Calculated properties

* LuN [Fm3̄m]: r2SCAN+rVV10 computed direct band gap 0.82 eV [experiment: smallest direct gap 1.6 eV (optical interband edge)]
* BaNdGaO₄ [P2₁2₁2₁]: r2SCAN meta-GGA highest piezoelectric coupling k² for thickness-longitudinal vibration 0.0 %, d33,max 0.6 pC/N, highest longitudinal piezoelectric stress constant 0.04 C/m², largest thin-film transverse piezoelectric coefficient e31,f 0.11 C/m², maximum piezoelectric voltage constant g33 3.6 mV m/N, max. harvester FoM e31,f²/ε 0.1 GPa
* RbCrSCl [P4/nmm]: r2SCAN+rVV10 me* 1.17 m_e
* CsBF₄ [F4̄3m]: r2SCAN meta-GGA (remark: without LO-TO splitting) top zone-centre optical mode 1058 cm^-1
* MgIn₂Se₄ [Imma]: r2SCAN+rVV10 frequency of the lowest Γ-point optical mode 42 cm^-1, highest optical phonon frequency for q → 0 including the nonanalytic term 302 cm^-1
* Ac₃InN [Pm3̄m]: DFT (PBEsol) cell volume per atom 29 A^3/atom
* LiInO2 [I41/amd]: a calculation of effective masses (r2SCAN on HSE06's structure, without spin-orbit coupling) effective hole mass mh* along the direction of smallest mass 0.89 m_e, largest principal effective mass of holes 44.12 m_e, splitting between the top two valence bands at the VBM 0.20 eV, minimum energy separation to the next conduction band for states near the CBM 3.45 eV, smallest energy separation to the next band among states near the valence band maximum 0.00 eV
* ZrV₂O₇ [Pa3̄]: HSE06 hybrid DFT (remark: without LO-TO splitting) top zone-centre optical mode 1072 cm^-1 [experiment: highest zone-centre phonon 1023 cm⁻¹ (powder, 295 K, Raman)]
* Li₃Pt₃BeB [P6̄]: r2SCAN meta-GGA line resistivity at 8 nm linewidth and 300 K (square cross-section, r2SCAN) 40.7 μΩ·cm
* MoO₃·2H₂O [P2₁]: HSE06 hybrid DFT computed direct band gap 3.40 eV
* KTi₂Sb₂H [P4/mmm]: r2SCAN+rVV10 density 4.61 g/cc, E_hull (compound itself excluded from the hull) 35 meV per atom, E_coh 3.66 eV atom⁻¹, DOS(EF) 0.34 per eV per atom
* ordered Cs₀.₂Na₀.₂Li₀.₆Cl [Pm]: PBE0 computed direct band gap 7.22 eV, density 2.35 g/cc